Fe3CoPt5Ni3 in No. 10
functional: GGA-PBE
a: 5.321 Å
lattice parameter b: 3.787 Å
lattice constant c: 8.282 Å

alpha-silicon nitride, C dopant on a N site (C_N) (site 1 of 4), 1 out of 16
functional: GGA-PBE
a: 7.857 Å
lattice constant c: 5.696 Å
average distance from the dopant site to its 3 nearest neighbors: 1.828 Å
atomic volume change ΔΩ/Ω0: 1.442 %

Al2AsPO8 in No. 16
functional: PBE+D3(BJ)
a: 4.802 Å
lattice parameter b: 5.052 Å
lattice constant c: 7.239 Å

YGaAlN3 in No. 8
functional: DFT-LDA
a: 5.771 Å
lattice parameter b: 10.10 Å
lattice constant c: 5.125 Å

Ge2S2TeSe, ultrathin sheet
functional: DFT-LDA
a: 3.545 Å
mean distance to the closest neighbouring atom: 2.455 Å
vertical distance between the top and bottom atoms: 3.273 Å
mean separation ⟨d⟩ between selenium and its 3 closest neighbors: 2.507 Å
mean separation ⟨d⟩ between tellurium and its 3 closest neighbors: 2.802 Å

half-Heusler ScNiSb
functional: GGA-PBEsol
a: 6.031 Å
measured: a = 6.076 Å (half-Heusler, MgAgAs type, 300 K, powder X-ray diffraction)

calcium diantimonide (CaSb2) in No. 63
functional: GGA-PBEsol
a: 4.581 Å
lattice parameter b: 16.66 Å
lattice constant c: 4.269 Å

Sb2SeTe2, Bi dopant on a Se site (Bi_Se) in a sheet, in-plane biaxial strain ε = +1.2%, substitution fraction 1/7
functional: GGA-PBE
a: 4.283 Å
vertical distance between the top and bottom atoms: 7.125 Å
average distance from the dopant site to its 6 nearest neighbors: 3.134 Å
relative change in area per atom: 0.000 %

rocksalt lead(II) telluride, Sb dopant on a Pb site (Sb_Pb), x_Sb = 6.25%
functional: GGA-PBEsol
a: 6.425 Å
average distance from the dopant site to its 6 nearest neighbors: 3.124 Å
atomic volume change ΔΩ/Ω0: -0.534 %

rhombohedral germanium monotelluride, Bi dopant on a Te site (Bi_Te), 1 out of 16
functional: GGA-PBEsol
a: 4.152 Å
lattice constant c: 10.48 Å
average distance from the dopant site to its 6 nearest neighbors: 2.962 Å
atomic volume change ΔΩ/Ω0: -0.524 %

TaNbP2 in P-6m2, Ti substituting for Ta, 1 in 9
functional: GGA-PBEsol
a: 3.285 Å
lattice constant c: 6.637 Å
average distance from the dopant site to its 6 nearest neighbors: 2.505 Å
atomic volume change ΔΩ/Ω0: -0.079 %

InGa3Se3S in P3m1
functional: PBE+D3(BJ)
a: 3.790 Å
lattice constant c: 15.99 Å

LiAg in No. 166
functional: GGA-PBE
a: 4.494 Å
lattice constant c: 5.502 Å
density: 5.942 g cm⁻³
mean distance to the closest neighbouring atom: 2.751 Å
mean separation ⟨d⟩ between lithium and its 8 closest neighbors: 2.752 Å
measured: LiAg (CsCl type, Pm-3m): density = 5.99 g/cm³

SnSi3C2Ge2 in P3m1, Sb substituting for Sn, 1 in 4
functional: GGA-PBEsol
a: 3.617 Å
lattice constant c: 12.03 Å
average distance from the dopant site to its 4 nearest neighbors: 2.194 Å
atomic volume change ΔΩ/Ω0: 0.657 %

Al2B2N2AsP in P-6m2
functional: PBE+D3(BJ)
a: 3.206 Å
lattice constant c: 13.00 Å

InGaPAs in No. 156
functional: GGA-PBEsol
a: 4.070 Å
lattice constant c: 6.696 Å

Pt3CuAl4 in No. 146, Li dopant on a Cu site (Li_Cu), 1 out of 4
functional: r²SCAN
a: 6.853 Å
lattice constant c: 8.441 Å
average distance from the dopant site to its 7 nearest neighbors: 2.649 Å
atomic volume change ΔΩ/Ω0: 0.318 %

InGa2AlAs4 in No. 115, Ge dopant on an In site (Ge_In), 1 out of 4
functional: r²SCAN
a: 4.083 Å
lattice constant c: 11.55 Å
average distance from the dopant site to its 4 nearest neighbors: 2.515 Å
atomic volume change ΔΩ/Ω0: -0.305 %

Cd3ZnS2Se2 in No. 8
functional: GGA-PBEsol
a: 15.24 Å
lattice parameter b: 4.120 Å
lattice constant c: 7.140 Å
density: 5.223 g cm⁻³
mean distance to the closest neighbouring atom: 2.452 Å
β (conventional cell): 117.6 °

Ti4CN3 in No. 166, O dopant on a N site (O_N) (site 2 of 2), x_O = 8.33%
functional: GGA-PBEsol
a: 2.993 Å
lattice constant c: 29.31 Å
average distance from the dopant site to its 6 nearest neighbors: 2.180 Å
atomic volume change ΔΩ/Ω0: 0.246 %

Li3LaCSe in No. 156
functional: GGA-PBE
a: 4.033 Å
lattice constant c: 6.805 Å
density: 4.343 g cm⁻³
mean distance to the closest neighbouring atom: 2.383 Å
mean separation ⟨d⟩ between selenium and its 7 closest neighbors: 2.617 Å

Cu2GaAlSe4 in No. 82
functional: GGA-PBEsol
a: 5.563 Å
lattice constant c: 11.05 Å

zincblende gallium(III) arsenide in No. 216
functional: GGA-PBE
a: 5.748 Å
density: 5.060 g cm⁻³
mean distance to the closest neighbouring atom: 2.489 Å
mean separation ⟨d⟩ between gallium and its 4 closest neighbors: 2.489 Å
measured: a = 5.653 Å (cubic zinc blende, XRD peak at bulk reference position), density = 5.318 g/cm³ (298 K)

AuCuSn2 in P-3m1
functional: GGA-PBEsol
a: 4.231 Å
lattice constant c: 5.233 Å
density: 10.19 g cm⁻³
mean distance to the closest neighbouring atom: 2.668 Å
separation of the closest pair of atoms: 2.617 Å
measured: a = 4.26, c = 5.269 Å (single crystal, X-ray diffraction)

AlP, (110) film, about 10 Å thick
functional: GGA-PBEsol
a: 3.872 Å
lattice parameter b: 5.476 Å
mean distance to the closest neighbouring atom: 2.344 Å
vertical distance between the top and bottom atoms: 8.094 Å

Cu2GaAlO4 in P-3m1
functional: GGA-PBEsol
a: 2.912 Å
lattice constant c: 11.37 Å

theta-aluminum oxide, Ga dopant on an Al site (Ga_Al) (4-fold site), 1 out of 12
functional: DFT-LDA
a: 11.75 Å
lattice parameter b: 2.906 Å
lattice constant c: 5.612 Å
average distance from the dopant site to its 4 nearest neighbors: 1.822 Å
atomic volume change ΔΩ/Ω0: 0.790 %

Si2CGe in No. 25, Li dopant on a Si site (Li_Si) (next to 2 Ge and 2 Si), 1 out of 16
functional: r²SCAN
a: 3.246 Å
lattice parameter b: 3.410 Å
lattice constant c: 5.394 Å
average distance from the dopant site to its 4 nearest neighbors: 2.350 Å
atomic volume change ΔΩ/Ω0: -3.860 %

iron(III) antimonate (FeSbO4) in No. 22
functional: r²SCAN
a: 5.474 Å
lattice parameter b: 5.476 Å
lattice constant c: 9.887 Å

SnSSe in No. 164, Ta dopant on a Sn site (Ta_Sn), x_Ta = 12.5%
functional: PBE+D3(BJ)
a: 3.752 Å
lattice constant c: 11.76 Å
average distance from the dopant site to its 6 nearest neighbors: 2.550 Å
atomic volume change ΔΩ/Ω0: -0.105 %

zincblende cuprous bromide
functional: GGA-PBE
a: 5.726 Å
density: 5.076 g cm⁻³
mean distance to the closest neighbouring atom: 2.479 Å
mean separation ⟨d⟩ between copper and its 4 closest neighbors: 2.479 Å
measured: a = 5.691 Å (sphalerite, 298 K), density = 5.1 g/cm³

RuGe2, (111)-oriented slab, ~14 Å thick
functional: GGA-PBEsol
a: 4.143 Å
mean distance to the closest neighbouring atom: 2.488 Å
vertical distance between the top and bottom atoms: 11.55 Å